Sc₂LiAgS₄ [Ima2] by r2SCAN => volume per atom 19 Å³/atom
SrCuTeO₆ [P-31m] by PBEsol => formation enthalpy -1.1 eV per atom
B19 MoIr [Pmma] by HSE06 => calculated band gap 0.0 eV [observed: band gap = 0 eV (a metal, no gap)]
In₄PAsSb₂ [Aem2], at a pressure of 1.5 GPa by r2SCAN => volume per atom 30 Å³/atom
C6H11AuCl2S3 [P212121] by LDA => calculated smallest direct gap 3.175 eV
Ti2Co3Ni2Al3 [P4mm] by r2SCAN => calculated band gap 0.0 eV
Ni3P [I-4], -2.4% uniaxial strain along [001] by MS2 => D(E) averaged from about 0.4 eV below to about 0.4 eV above EF 0.636 states/eV per atom
CoAuSn [I4/mmm] by PBEsol => volume per atom 17 Å³/atom
Sc2RuPd [Fm-3m], on the lattice of Sc2RuNi by PBEsol => calculated band gap 0.0 eV
WCu₇ [Fm-3m] by PBEsol => volume per atom 12 Å³/atom
Co₅Ni₃Fe₂ [Amm2] by r2SCAN (remark: doubtful: it includes the strain energy of another functional's geometry) => formation enthalpy 0.0 eV per atom
LiAs₃O₈ [C2/m] by PBEsol => formation enthalpy -1.3 eV per atom
NiSb2Se6 [C2/m] by r2SCAN+rVV10 => volume per atom 24 Å³/atom
CrOF₂ [P4/mmm] by PBEsol (remark: not the ground state; doubtful: two programs disagree under PBEsol) => C33 548.8 GPa
TaTcIrAl [P4₂/mmc] by PET-OMAD-S (machine-learned potential) => volume per atom 15 Å³/atom
In₇GaP₂As₆ [Pmm2] by r2SCAN => formation enthalpy -0.4 eV per atom
La₄NbAs₂Te [P2/m] by PET-MAD-S 1.6 (machine-learned potential) => formation enthalpy -0.9 eV per atom
IrGa [P6₃/mmc] by PBEsol => formation enthalpy -0.1 eV per atom [observed: IrGa (Pm-3m): formation enthalpy = -86.6 kJ/mol (298 K, direct synthesis calorimetry)]
Sn2SSe3 [Cm] by GW (G0W0@HSE06) => calculated band gap 3.2 eV
Au₂In₂Bi [P-3m1] by rMS-RPBEl => calculated band gap 0.0 eV
ScPt₂Ga [P4/mmm] by vdW-DF-cx => D(E) averaged from about 0.2 eV below to about 0.2 eV above EF 0.381 states/eV per atom
Pd₆CuAuIn₂ [P-1], (001)-plane biaxial strain: +1.6%, cell clamped out of plane by r2SCAN => calculated band gap 0.0 eV
Zn₂InSb₂ [P-3m1] by HSE06 => D(E) averaged from about 0.2 eV below to about 0.2 eV above EF 0.296 states/eV per atom
CH₆BF₄N₃ [R3m] by r2SCAN+D3(BJ) => volume per atom 9 Å³/atom [observed: volume = 9.73 Å³/atom (diffraction)]